Formula, Symmetry, Case, lab value, Theory, Remark, Calculated smallest direct gap [eV]
cubic Rb4GeS4, "P-43m, No. 215", -4.5% biaxial strain in the (001) plane, -, revTPSS, -, 2.811
ScB2N3, C2/m, on the lattice of AlB2N3, -, HSE06, "doubtful: the cells may differ in a second way, such as a distortion that only some of them made, so their differences needn't come from the stated change", 2.814
MoSSe, -, "atomically thin sheet, +2% biaxial strain in its plane", -, PBEsol, -, 1.490
orthorhombic AlB3N2P2, "Imm2, No. 44", -, -, PBE0@PBE, -, 3.481
In3V3N8, P-6, -, -, PBE, doubtful: the gap is so narrow that the bands may be crossed or inverted, 0.794
tetragonal GeSi5N8, "I-4, No. 82", -0.8% biaxial strain in the (001) plane, -, LDA, -, 3.859
monoclinic ZrGeSiO6, "P2, No. 3", at 5 GPa, -, GLLB-SC, -, 8.541
alpha-GeS, -, -, "smallest direct gap 1.6 eV (single crystal, room-temperature absorption)", PBEsol, -, 1.060
InBr3, -, atomically thin sheet, -, HSE06@PBE, -, 4.159
1T-SnSe2, "P-3m1, No. 164", -, smallest direct gap 1.62 eV (optical measurement), PBEsol0, -, 2.006
orthorhombic IrAsS, "Pmn2_1, No. 31", -, -, HSE06@PBE, -, 2.260
As4S4TeSe, Imm2, +1.5% uniaxial strain along [100], -, HSE06@PBE, -, 2.265